DFT results

TiWO5 (Pm) | DFT-r2SCAN | heat of formation -2.64 eV/atom
W2MoSi6 (C222) | DFT-PBEsol (remark: without LO-TO splitting) | highest-frequency Γ mode without LO–TO splitting 421 cm^-1
hexagonal-diamond Ge (P63/mmc) | AM05 | volume 23.5 Å^3/atom [experimental value: Ge (Fd-3m): volume 22.63 Å³/atom (298 K, diffraction)]
CaCoNiP2 (I-4m2) | DFT-r2SCAN | electronic density of states near the Fermi level (within about 0.2 eV) 0.369 states/eV per atom | spin polarization near E_F -15.54 % | maximum local spin moment 1.167 Bohr magnetons
4H-Au, -1.5% uniaxial strain along [0001] | RPBE | average Fermi velocity 13.38 10⁵ m/s
MgVPCl (P4/mmm), -0.75% biaxial strain in the (001) plane | DFT-PBE | volume 17.5 Å^3/atom
Pb2ZnSe3 (Immm) | DFT-PBE | density 7.482 g cm⁻³ | average nearest-neighbor distance 2.828 angstrom | lattice constant a 4.096 angstrom | cell length b 6.122 angstrom | unit-cell parameter c 12.68 angstrom | mean distance between the zinc site and the 6 closest atoms 2.818 angstrom
InGa4As5 (R3m) | PET-OMat-S (machine-learned potential) | shear modulus (VRH average) 33.33 GPa | E_Hill 83.38 GPa | elastic stiffness c11 104.6 GPa | elastic stiffness c12 33.01 GPa | elastic stiffness c13 27.73 GPa | elastic stiffness c33 116.4 GPa
Pb2NbSnO6 (P4mm) | DFT-r2SCAN | density 8.270 g cm⁻³ | average nearest-neighbor distance 2.088 angstrom | lattice constant a 5.846 angstrom | unit-cell parameter c 4.242 angstrom | mean distance between the niobium site and the 6 closest atoms 2.034 angstrom
Sc2InAlN4 (R3m), R3m order with 30% unlike pairs | PET-MAD-S 1.6 (machine-learned potential) | bulk modulus B 212 GPa
Sr2OSe (R-3m) | PBE0@PBE | calculated minimum direct band gap 3.871 eV
Sn2GeSi3N8 (Pm), +1.2% uniaxial strain along [001] | DFT-PBE | strain energy E_s 0.766 meV atom⁻¹ | stress along the uniaxial loading direction (positive for tension) 1.744 GPa
NbCo2Pt (P4/mmm), +2% uniaxial strain along [110] | DFT-PBEsol | volume 13.0 Å^3/atom
ScBiFe2O6 (R3), +4.5% biaxial strain in the (0001) plane | DFT-PBEsol (remark: doubtful: the run may have ended in a false, metastable or unconverged electronic or spin state) | volume 11.9 Å^3/atom
MgZnSi4O10 (Amm2) | DFT-PBE | frequency of the lowest Γ-point optical mode (negative values denote imaginary frequencies) 118.3 cm^-1
CrTaC2 (P4/mmm) | DFT-PBEsol (remark: without LO-TO splitting) | highest-frequency Γ mode without LO–TO splitting 674 cm^-1
GaAlN2 (R3m) | HSE06@PBE | calculated E_gap 3.81 eV
cubic SrZrO3 (Pm-3m) | DFT-PBEsol | density 5.354 g cm⁻³ | average nearest-neighbor distance 2.235 angstrom | lattice constant a 4.128 angstrom | mean distance between the zirconium site and the 6 closest atoms 2.064 angstrom [experimental value: density 5.48 g/cm³ (cubic perovskite, pycnometry), a = 4.154 Å (cubic perovskite)]
Ir3NiSi8 (R-3m) | DFT-PBE | electronic density of states near the Fermi level (within about 0.4 eV) 0.296 states/eV per atom
TiCrC2 (R-3m), +1.5% biaxial strain in the (11-20) plane, other dimensions held | DFT-PBEsol | electronic density of states near the Fermi level (within about 0.2 eV) 0.492 states/eV per atom | average Fermi velocity 2.788 10⁵ m/s | average of the two in-plane principal stresses (tension taken as positive) 10.49 GPa
CdZnSn2O6 (R3) | DFT-PBEsol | heat of formation -1.56 eV/atom
Zr2AlN (P63/mmc) | DFT-PBE | volume 16.7 Å^3/atom
perovskite CaMnO3 (Pnma) | revPBE (remark: not the ground state) | net magnetic moment μ 0.60 Bohr magnetons per atom
Fe4Co3Ni (P4/mmm), P4/mmm order with 33% unlike pairs | DFT-PBE | electronic density of states near the Fermi level (within about 0.4 eV) 0.935 states/eV per atom | spin polarization near E_F -67.25 % | maximum local spin moment 2.775 Bohr magnetons | ΔE vs. Im-3m order -2.029 meV atom⁻¹